DFT results

1. diamond-cubic Ge (Fd-3m): r2SCAN compression modulus 74 GPa [measured: bulk modulus = 77.2 GPa (diamond, 298 K)]
2. orthorhombic SnSiO₄ (Cmmm), in the GeSiO₄ lattice: PBE low-frequency dielectric constant 10
3. Cd4S2TeSe (P1): r2SCAN direction-averaged hole mass mh (harmonic mean) 0.294 mₑ, total energy with respect to the Pm configuration with 46% unlike-atom pairs 4.682 meV per atom
4. monoclinic Bi₂FeAlO₆ (C2/m), pressurized to 2 GPa: AM05 DOS within ~0.2 eV of EF 0.303 states/eV per atom, electron spin polarization in an energy window around EF -59.01 %
5. hexagonal ScB₃N₄ (P6̄m2), in the AlB₃N₄ lattice: PBE+D2 DOS within ~0.2 eV of EF 0.166 states/eV per atom
6. CsBiO3 (Pm-3m), -2.4% uniaxial strain along [001]: PBEsol (remark: doubtful) DOS within ~0.2 eV of EF 0.594 states/eV per atom
7. trigonal MgZnO₂ (P3m1), (101̄0) in-plane biaxial strain of +2%: PBE+D3 atomic volume 12 A^3/atom
8. cubic Ag₂PdAl (F4̄3m): PBEsol atomic volume 15 A^3/atom
9. SnPdTe2S2 (P2/m): PET-OMat-S (machine-learned potential) (remark: without LO-TO splitting) maximum zone-center phonon frequency (no LO-TO splitting) 281 cm^-1
10. tetragonal Mg₂SnSiN₄ (I4̄): rev-vdW-DF2 electron effective mass m* 0.26 mₑ
11. MoAl5 (R-3c): EAM (force field) (remark: doubtful: it relaxed to a cell whose proportions differ from the given one's by over 8%) atomic volume 17 A^3/atom [measured: volume = 15.47 Å³/atom (diffraction)]
12. monoclinic Ti₃Nb₂Cr₃N₈ (Pm): PBEsol DOS within ~0.4 eV of EF 0.450 states/eV per atom, electron spin polarization in an energy window around EF 2.86 %, maximum spin magnetic moment on a single atom 1.829 μB
13. tetragonal AgCuIn₄ (I422), uniaxial [001] strain of +3%: r2SCAN atomic volume 21 A^3/atom
14. Ge4SSe3 (Pm), -1% uniaxial strain along [100]: PBEsol0 calculated direct band gap 2.171 eV
15. rhombohedral Sn₅C₄Ge (R3m), pressurized to 2.5 GPa: PBEsol DOS within ~0.2 eV of EF 0.180 states/eV per atom
16. LaYAl2O6 (R32): LAK E_form -3.6 eV per atom